Fe3Se4 (C2/m): calculated and measured properties

### Density
| source | value | notes |
|---|---|---|
| experiment | 6.52 g/cm³ | monoclinic, pseudo NiAs type, powder, 293 K, X-ray density from cell, neutron diffraction |
| r2SCAN | 5.58 g/cm³ | calculated |
| PBEsol | 7.516 g/cm³ | calculated |

### Net moment
| source | value | notes |
|---|---|---|
| experiment | 0.1671 μB | saturation moment per atom, powder, experimental value quoted from Tewari 2020 |
| experiment | 0.09857 μB | saturation moment per atom, experimental value quoted from Adachi 1961 |
| experiment | 0.1286 μB | saturation moment per atom, powder, experimental value quoted from Lambert-Andron 1969 |
| WC | 0.412 μB/atom | calculated |
| r²SCAN+rVV10 | 0.62 μB/atom | calculated |
| PBEsol | 0.421 μB/atom | calculated |
| r2SCAN | 0 μB/atom | calculated |
| PBE | 0.482 μB/atom | calculated |
| LAK | 0.682 μB/atom | calculated |

### Formation energy
| source | value | notes |
|---|---|---|
| experiment | -235 kJ/mol, or -0.348 eV per atom | formation enthalpy, give or take 0.044, at 298 K |
| PET-OMat-S (machine-learned potential) | -0.216 eV/atom | calculated |
| MACE-MPA-0 (machine-learned potential) | -0.217 eV/atom | calculated |
| r2SCAN | -0.33 eV/atom | calculated |
| PBEsol | -0.309 eV/atom | calculated |

### Band gap
| source | value | notes |
|---|---|---|
| experiment | 0 eV | metallic, no gap |
| WC | 0.00 eV | calculated |
| PBEsol | 0.00 eV | calculated |
| LAK | 0.00 eV | calculated |
| HSE06 | 0.00 eV | calculated |
| r²SCAN+rVV10 | 0.00 eV | calculated |
| PBE | 0.00 eV | calculated |
| r2SCAN | 0.00 eV | calculated |

### Volume
| source | value | notes |
|---|---|---|
| experiment | 17.70 Å³/atom | diffraction |
| PBEsol | 15.24 Å³/atom | calculated |
| r2SCAN | 20.56 Å³/atom | calculated |
| MACE-MPA-0 (machine-learned potential) | 16.36 Å³/atom | calculated |
| CHGNet 0.3.0 (machine-learned potential) | 16.59 Å³/atom | calculated |
| PET-OMat-S (machine-learned potential) | 16.49 Å³/atom | calculated |